Simulation summary

[HSE03] chalcopyrite AgAlSe2, uniaxial strain ∥ [001]: -1%: computed smallest direct gap = 2.130 eV, median energy of the optical transitions = 6.264 eV; vs measured: unstrained AgAlSe2 (I-42d): band gap 2.55 eV
[r2SCAN] scheelite-type CaMoO4, P = 6 GPa: computed smallest direct gap = 3.739 eV; vs measured: CaMoO4 (I41/a) at ambient pressure: band gap 4.76 eV (single crystal, optical absorption edge)
[r2SCAN] ordered Mg0.25Zn0.75Pd in P4/mmm: density of states within about 0.2 eV of the Fermi level = 0.216 states/eV per atom, shear modulus (Hill average) = 62.20 GPa, Young's modulus (Hill average) = 163.1 GPa, elastic constant C11 = 213.2 GPa, elastic constant C12 = 103.9 GPa, elastic constant C13 = 122.1 GPa
[r2SCAN] intermetallic MnFe3Co in I4mm (remark: doubtful: the run may have ended in a false, metastable or unconverged electronic or spin state): formation energy = 0.02 eV/atom
[HSE06] Sc2PSb in P63/mmc: volume = 21.9 Å³/atom
[PBEsol] MgAgInSe2S in P1, P1 order with 56% unlike pairs (remark: doubtful): hole mass (harmonic mean over directions) = 0.855 m_e
[PBEsol] BeZn3Se4 (beryllium zinc selenide) in P-43m: mean electron effective mass = 0.13 m_e
[PET-MAD-S 1.6 (machine-learned potential)] Na5H4F in R-3m (remark: without LO-TO splitting): highest zone-center phonon frequency = 913 cm-1
[PET-OMat-S (machine-learned potential)] TiCo2Ge in Pm-3m: volume = 12.7 Å³/atom
[SevenNet-l3i5 (machine-learned potential)] BaSr2MgTe4 (barium strontium magnesium telluride) in Imma: volume = 37.1 Å³/atom
[PBEsol] Pb in I4/mmm: elastic constant C44 = 15.94 GPa
[r2SCAN] Mn2NbVO8 (manganese niobium vanadium oxide) in P2/m: net magnetic moment = 0.67 μB/atom